Simulation summary

formula; space group; system; method; result; observed
BeLiSb; P6₃mc, no. 186; -; r2SCAN+rVV10; calculated band gap 1.25 eV; -
Cu₄GeO₄; I4̄m2, no. 119; temperature: 300, bands: hse06, carriers: holes, doping: 19; strained cells' stresses (r2SCAN+U); longitudinal modulus M passed to AMSET 79 GPa; -
BiTlSe₂; R3̄m, no. 166; -; r2SCAN+rVV10; incompressibility 43 GPa; bulk modulus = 35.1 GPa (powder, equation of state under pressure)
Cd₅Mg₃Se₁₆; P1, no. 1; temperature: 300; Boltzmann equation in PET-MAD, on a structure that the potential relaxed and DFT didn't; "mean lattice thermal conductivity κ_L at 300 K (BTE, machine learning potential) 1.31 W/(m K); largest principal value of the lattice thermal conductivity tensor at 300 K (machine learning interatomic potential, phonon BTE) 1.37 W/(m K); lattice thermal conductivity along the least conductive direction at 300 K (BTE, machine-learned potential) 1.26 W/(m K); ratio of maximum to minimum directional lattice thermal conductivity at 300 K from the Boltzmann transport equation with a machine learning interatomic potential 1.09; isotopically pure mean κ_L at 300 K (MLIP, BTE) 1.31 W/(m K); average phonon linewidth-to-frequency ratio at 300 K from the Boltzmann transport equation with a machine-learned interatomic potential 2.74 %"; -
RaThHg2Tl2; P-6m2; -; DFT (PBEsol); "volumetric mass density 11.54 g/cm³; DOS at E_F 0.55 per eV per atom"; -
Cs2RbTlCu4Ge4Se12; P4cc; (100) surface; r2SCAN meta-GGA; surface energy σ 0.14 J/m^2; -
Sc18O4N13H; P4/mmm; -; r2SCAN meta-GGA; "volumetric mass density 4.32 g/cm³; signed distance to the hull of all other phases (positive above) 24 meV atom⁻¹; cohesive energy E_c 6.49 eV per atom; DOS at E_F 0.25 per eV per atom"; -
Hf₂Ge₃ (001); Pmmn, no. 59; -; r2SCAN+rVV10; surface energy σ 1.45 J/m^2; -